First-principles data

A7 Sb (-2% uniaxial strain along [11-20]) was studied in PET-OMAD-S (machine-learned potential) (remark: without LO-TO splitting), where its highest optical phonon frequency at Γ equals 137 cm-1. When unstrained Sb (rhombohedral beta-phase (grey arsenic type), R-3m) is measured, the highest zone-centre phonon is 149.2 cm⁻¹ (Raman spectroscopy).
Within DFT (PBEsol), a 2D slab of SnSb2S2Te2 (-1% biaxial strain in its plane) (remark: without LO-TO splitting) is found to have a highest optical phonon frequency at Γ of 238 cm-1.
Within MACE-MPA-0 (machine-learned potential), Y2InGaO6 (space group P-3m1) (remark: without LO-TO splitting) is found to have a highest optical phonon frequency at Γ of 619 cm-1.
Mg2BiCl (space group R3m) was studied in DFT (PBEsol) (remark: without LO-TO splitting), where its highest optical phonon frequency at Γ equals 255 cm-1.
Within DFT (PBEsol), TaNbMo2 (space group P2/m) (remark: without LO-TO splitting) is found to have a highest optical phonon frequency at Γ of 243 cm-1.
Within DFT (PBE), trigonal In2AlP2As (space group P3m1) (remark: without LO-TO splitting) is found to have a highest optical phonon frequency at Γ of 411 cm-1.
tetragonal BaYAg2O5 (space group P4/mmm) was studied in MACE-MPA-0 (machine-learned potential) (remark: without LO-TO splitting), where its highest optical phonon frequency at Γ equals 568 cm-1.
tetragonal Ga3AsSb2 (space group I-4m2) (-1.2% uniaxial strain along [001]) was studied in MACE-MPA-0+D3(BJ) (machine-learned potential) (remark: without LO-TO splitting), where its highest optical phonon frequency at Γ equals 236 cm-1.
Within PET-MAD-S 1.6+D3(BJ) (machine-learned potential), AlB2N2P (space group Cm) (remark: without LO-TO splitting) is found to have a highest optical phonon frequency at Γ of 1404 cm-1.
trigonal TaAl5C4Si2 (space group P-3m1) was studied in PET-OMat-S (machine-learned potential) (remark: without LO-TO splitting), where its highest optical phonon frequency at Γ equals 603 cm-1.
PbZn2SSe2 (space group P-3m1) was studied in PET-OMAD-S (machine-learned potential) (remark: without LO-TO splitting), where its highest optical phonon frequency at Γ equals 222 cm-1.
Within DFT (r2SCAN), orthorhombic Cd2SbNbAs4 (space group Pmm2) (remark: without LO-TO splitting) is found to have a highest optical phonon frequency at Γ of 293 cm-1.
wurtzite InN (space group P63mc) (+1.5% uniaxial strain along [1-100], other dimensions held) was studied in GFN1-xTB (tight binding) (remark: without LO-TO splitting), where its highest optical phonon frequency at Γ equals 425 cm-1. Measurements on InN (F-43m) find a highest zone-centre phonon of 457 cm⁻¹ (film, Raman scattering).
Within DFT (PBEsol), 4H-SiC (space group P63mc) (-0.5% uniaxial strain along [0001]) (remark: without LO-TO splitting) is found to have a highest optical phonon frequency at Γ of 917 cm-1. Experimentally, unstrained SiC (3C (zinc blende), F-43m) has a highest zone-centre phonon of 797.5 cm⁻¹ (292 K, FTIR reflectance).
4H-Ag (+1.5% uniaxial strain along [1-100]) was studied in DFT (PBEsol) (remark: without LO-TO splitting), where its highest optical phonon frequency at Γ equals 180 cm-1.
HfTiI8 (space group P2) was studied in SevenNet-l3i5+D3(BJ) (machine-learned potential) (remark: without LO-TO splitting), where its highest optical phonon frequency at Γ equals 249 cm-1.
tetragonal HfSn3O8 (space group I-42m) was studied in DFT (PBEsol) (remark: without LO-TO splitting), where its highest optical phonon frequency at Γ equals 714 cm-1.
ilmenite-type ZnSnO3 (space group R-3) (+1.5% biaxial strain in the (0001) plane) was studied in DFT (PBEsol) (remark: without LO-TO splitting), where its highest optical phonon frequency at Γ equals 589 cm-1.
Within PET-MAD-S 1.6 (machine-learned potential), Na2NiO2 (space group Immm) (remark: without LO-TO splitting) is found to have a highest optical phonon frequency at Γ of 621 cm-1.
Au9Ag2NiIn3 (space group P3m1) was studied in MACE-MPA-0 (machine-learned potential) (remark: without LO-TO splitting), where its highest optical phonon frequency at Γ equals 171 cm-1.
Within MACE-MPA-0 (machine-learned potential), tetragonal RuNi (space group P4/mmm) (on the lattice of RuIr) (remark: without LO-TO splitting) is found to have a highest optical phonon frequency at Γ of 115 cm-1.
Within DFT (PBEsol), tetragonal ordered W0.75Mo0.25O3 (space group P4) (-3% biaxial strain in the (100) plane, other dimensions held) (remark: without LO-TO splitting) is found to have a highest optical phonon frequency at Γ of 1075 cm-1.
rhombohedral ordered Sc0.8Al0.2N (space group R-3m) was studied in DFT (PBE) (remark: without LO-TO splitting), where its highest optical phonon frequency at Γ equals 676 cm-1.
Within DFT (r2SCAN), cubic BaHg (space group Pm-3m) (+2% biaxial strain in the (001) plane) (remark: without LO-TO splitting) is found to have a highest optical phonon frequency at Γ of 67 cm-1.
tetragonal YPbPS (space group P4/mmm) was studied in SevenNet-0 (machine-learned potential) (remark: without LO-TO splitting), where its highest optical phonon frequency at Γ equals 205 cm-1.
1T-NbSe2 (space group P-3m1) (-1% biaxial strain in the (0001) plane) was studied in PBE+D3(BJ) (remark: without LO-TO splitting), where its highest optical phonon frequency at Γ equals 314 cm-1.
Within PET-OMat-S (machine-learned potential), delta1-MoN (+3% biaxial strain in the (0001) plane, other dimensions held) (remark: without LO-TO splitting) is found to have a highest optical phonon frequency at Γ of 374 cm-1.
cubic Sc2MgTl (space group Fm-3m) was studied in DFT (PBEsol) (remark: without LO-TO splitting), where its highest optical phonon frequency at Γ equals 251 cm-1.
KF (space group Fm-3m) was studied in DFT (PBE) (remark: without LO-TO splitting), where its highest optical phonon frequency at Γ equals 167 cm-1. Measurements on KF (Fm-3m) find a highest zone-centre phonon of 185.8 cm⁻¹.
Within MACE-MPA-0 (machine-learned potential), orthorhombic Zr2TiSiO8 (space group Cmm2) (remark: without LO-TO splitting) is found to have a highest optical phonon frequency at Γ of 787 cm-1.
tetragonal KLiSe (space group P4/nmm) (+0.8% uniaxial strain along [100]) was studied in r²SCAN+D3(BJ) (remark: without LO-TO splitting), where its highest optical phonon frequency at Γ equals 380 cm-1.
tetragonal Mg3ZrHf2O9 (space group P4/mmm) was studied in DFT (PBEsol) (remark: without LO-TO splitting), where its highest optical phonon frequency at Γ equals 858 cm-1.